First-principles data

monoclinic VP2O7 in P2_1, under biaxial strain of +2.4% in the (100) plane by PBE+U → net magnetic moment μ 0.10 Bohr magnetons per atom
L12 FePt3 in Pm-3m by DFT-PBEsol (remark: not the ground state) → net magnetic moment μ 1.02 Bohr magnetons per atom; vs experiment: FePt3 (disordered, Fm-3m): saturation moment per atom = 1 μB (disordered by plastic deformation, 24.9 at.% Fe)
Ba4V6MoO16 in Fmm2 by DFT (r2SCAN) → net magnetic moment μ 0.00 Bohr magnetons per atom
monoclinic NiGa2S4 (nickel gallium sulfide) in C2/m, uniaxial [010] strain of +1.5% by rev-vdW-DF2 → net magnetic moment μ 0.00 Bohr magnetons per atom
hexagonal W3VS8 in P-6m2 by DFT-PBEsol → net magnetic moment μ 0.04 Bohr magnetons per atom
cubic CaCoO3 in Pm-3m, under 12 GPa pressure by DFT-PBEsol → net magnetic moment μ 0.47 Bohr magnetons per atom
K2Ni12As7 in P-6 by DFT-PBE → net magnetic moment μ 0.00 Bohr magnetons per atom
Co2PtNi2 in R3m, +3.6% biaxial strain in the (11-20) plane, other dimensions held by DFT-PBEsol → net magnetic moment μ 1.00 Bohr magnetons per atom
MnGe in P213, -1.5% biaxial strain in the (001) plane by DFT-PBE → net magnetic moment μ 0.99 Bohr magnetons per atom; vs experiment: unstrained MnGe (cubic B20 (FeSi type), P213): saturation moment per atom = 1 μB (ceramic, high-field magnetisation)
tetragonal bismuth ferrite, under biaxial strain of -0.8% in the (001) plane by vdW-DF → net magnetic moment μ 0.00 Bohr magnetons per atom; vs experiment: BiFeO3 (perovskite): saturation moment per atom = 0.01 μB (in a saturating field, 5 K, weak ferromagnetism of canted antiferromagnet, epitaxial film, SQUID magnetometry)
tetragonal Fe2CoAl in P4/mmm by DFT-PBEsol → net magnetic moment μ 1.37 Bohr magnetons per atom
tetragonal CoTiAl2 in P4/mmm by DFT-PBE → net magnetic moment μ 0.02 Bohr magnetons per atom
rhombohedral CaFe2HfO6 in R32, under 6 GPa pressure by DFT (r2SCAN) → net magnetic moment μ 0.60 Bohr magnetons per atom
M′-type neodymium tantalate, under biaxial strain of +1% in the (010) plane by DFT-PBEsol → net magnetic moment μ 0.50 Bohr magnetons per atom
tetragonal MnCoNiAl in P4mm by DFT-PBE → net magnetic moment μ 1.14 Bohr magnetons per atom; vs experiment: MnCoNiAl (alloy, Pm-3m): saturation moment per atom = 1.225 μB (magnetometry)
AlFe3O6 in R3 by DFT-PBEsol → net magnetic moment μ 0.50 Bohr magnetons per atom
orthorhombic MoCoB in Pnma by DFT-PBE → net magnetic moment μ 0.00 Bohr magnetons per atom
orthorhombic Co3PdB2 in Fmm2 by DFT-PBEsol → net magnetic moment μ 0.46 Bohr magnetons per atom
orthorhombic CdMnTe2 in Pmmm by DFT-PBEsol → net magnetic moment μ 0.00 Bohr magnetons per atom
orthorhombic KScRu2O6 in Amm2 by DFT-PBE → net magnetic moment μ 0.16 Bohr magnetons per atom
rhombohedral Rb4Cd3MnF12 in R-3m by DFT (r2SCAN) → net magnetic moment μ 0.25 Bohr magnetons per atom
hexagonal HfVS4 in P-6m2 by DFT (LDA) → net magnetic moment μ 0.10 Bohr magnetons per atom
rhombohedral Fe2PtNi in R-3m by DFT (LDA) → net magnetic moment μ 1.58 Bohr magnetons per atom
tetragonal LaMn2Ge2 in I4/mmm, ferromagnetic (001) planes stacked antiferromagnetically by DFT-PBEsol → net magnetic moment μ 0.00 Bohr magnetons per atom; vs experiment: LaMn2Ge2 (I4/mmm): saturation moment per atom = 0.62 μB (single crystal, 0 K, magnetization)
O3-NaRuO2, uniaxial [0001] strain of -1.5% by RPBE → net magnetic moment μ 0.25 Bohr magnetons per atom
Y2Ti2O3S3 in P-4m2, at 5 GPa by DFT (LDA) → net magnetic moment μ 0.00 Bohr magnetons per atom
rhombohedral ScBi2FeO6 in R3 by DFT-PBE → net magnetic moment μ 0.50 Bohr magnetons per atom
MoRu2Co in P-6m2 by DFT-PBEsol → net magnetic moment μ 0.33 Bohr magnetons per atom
rhombohedral ReNa2Cl6 in R-3 by optB86b-vdW (remark: not the ground state) → net magnetic moment μ 0.33 Bohr magnetons per atom
cubic LaFeO3 (lanthanum ferrite) in Pm-3m by RPBE → net magnetic moment μ 0.54 Bohr magnetons per atom; vs experiment: LaFeO3 (orthorhombic perovskite, Pnma): saturation moment per atom = 0.0088 μB (single crystal, in a saturating field, weak ferromagnetic moment of canted antiferromagnet, bulk)
half-Heusler DyPtBi, under biaxial strain of -1.5% in the (001) plane by DFT (r2SCAN) (remark: doubtful: the cells may be in different spin or electronic states, so their differences needn't come from the stated change) → net magnetic moment μ 1.61 Bohr magnetons per atom
Cs2AgCrCl6 in P-3m1, +2% uniaxial strain along [11-20], other dimensions held by DFT-PBE → net magnetic moment μ 0.30 Bohr magnetons per atom